PET-OMAD-S (machine-learned potential) predicts that Pb3Zn3Se5Te (space group P3m1) (on the lattice of Zn3Hg3Se5Te) has a lowest optical phonon at the zone centre (negative if imaginary) of -45.85 cm⁻¹.

PET-OMAD-S (machine-learned potential) predicts that SrMg2In (space group F-43m) (remark: without LO-TO splitting) has a top optical phonon of 191 cm⁻¹.

TM predicts that Al2Sr (space group Imma) has a density of states within about 0.4 eV of the Fermi level of 0.353 states/eV per atom.

r2SCAN meta-GGA gives HfNb3Sn2 (space group Amm2) a density of states within about 0.4 eV of the Fermi level of 0.657 states/eV per atom, a highest zone-centre vibration of the computed cell of 210.4 cm⁻¹ and an energy of mixing from Nb2Sn and Hf2Sn in the I4/mmm structure of 22.48 meV/atom.

PET-OMat-S+D3(BJ) (machine-learned potential) gives delafossite YCuO2 (space group R-3m) (+3% shear strain between [11-20] and [1-100]) an energy relative to the unstrained cell of 3.042 meV/atom and a shear stress of 2.025 GPa.

r2SCAN meta-GGA gives BiAgO3 (space group C2/m) a volume of 15.3 Å³ per atom. As measured, BiAgO3 (R-3) has a volume of 14.81 Å³/atom (diffraction).

DFT (PBEsol) predicts that Fe3V (space group I4/mmm) (remark: doubtful) has a density of states within about 0.2 eV of the Fermi level of 0.921 states/eV per atom, a mean Fermi velocity of 3.237 10⁵ m/s, a spin polarisation near the Fermi level of -40.93 % and a largest spin moment on one atom of 2.105 μB.

DFT (PBEsol) predicts that CdLiRbO2 (space group P3m1) has a bulk modulus of 62 GPa.

optB88-vdW predicts that RuTa5 (space group Cmmm) (remark: doubtful: it includes the strain energy of another functional's geometry) has an energy of formation of -0.19 eV per atom.

DFT (PBEsol) predicts that FeWV2Ta2 (space group P4mm) has an elastic constant C13 of 160.3 GPa, an elastic constant C33 of 355.6 GPa, an elastic constant C44 of 64.68 GPa, a largest spin moment on one atom of 0.753 μB, a Poisson's ratio (Hill average) of 0.355 and a longitudinal speed of sound in a polycrystal of 4.930 km/s.

HSE06 hybrid DFT predicts that ZnLa3Mg2 (space group Cmmm) (remark: doubtful: it includes the strain energy of another functional's geometry) has an energy of formation of -0.22 eV per atom.

PET-OMat-S (machine-learned potential) gives Zr4S7Te (space group R3m) (on the lattice of Sn4S7Te) (remark: without LO-TO splitting) a top optical phonon of 311 cm⁻¹.